Simulation summary

| Crystal | Space group | Case | Theory | Remark | net magnetization [μB per atom] | observed |
|---|---|---|---|---|---|---|
| Li2CrO3 | C2/c, no. 15 | (001) surface plane, 7.0 Å film | PBE+U | - | 0.33 | - |
| CoAgAl | P3m1 | (11-20) surface, 4.2 Å film | DFT (r2SCAN) | - | 0.65 | - |
| MnPS3 (manganese thiophosphate) | C2/m, no. 12 | ultrathin sheet, 2 layers | rev-vdW-DF2 | not the ground state | 1.00 | - |
| Ni (nickel) | - | film, in (0001) orientation,, about 12 Å thick, with Co for the outermost Ni | DFT-PBEsol | - | 0.98 | - |
| MnFe4B2Si | I4/mcm, no. 140 | - | DFT (LDA) | - | 0.84 | MnFe4B2Si (alloy, tetragonal Cr5B3 type, I4/mcm): saturation moment per atom = 1.065 μB (5 K, SQUID magnetometry) |
| MnCo2Au | Pmm2, no. 25 | (110) surface plane, 8.6 Å film | DFT-PBE | - | 1.82 | - |
| FeNiO2 | P4/mmm, no. 123 | - | DFT (LDA) | - | 1.30 | - |
| Ce2O3 (dicerium trioxide) | P-3m1, no. 164 | (0001) surface plane, 11.9 Å film | DFT-PBEsol | - | 0.40 | - |
| FeCo2Pd5 | Pm | - | DFT-PBEsol | - | 1.03 | - |
| rutile VO2 | P42/mnm | - | DFT-PBEsol | - | 0.33 | - |
| CoPd | R-3m, no. 166 | (10-10) surface plane, 4.6 Å film | DFT-PBE | - | 1.15 | - |
| Li2CuMoWO8 | P1, no. 1 | - | PW91 | - | 0.08 | - |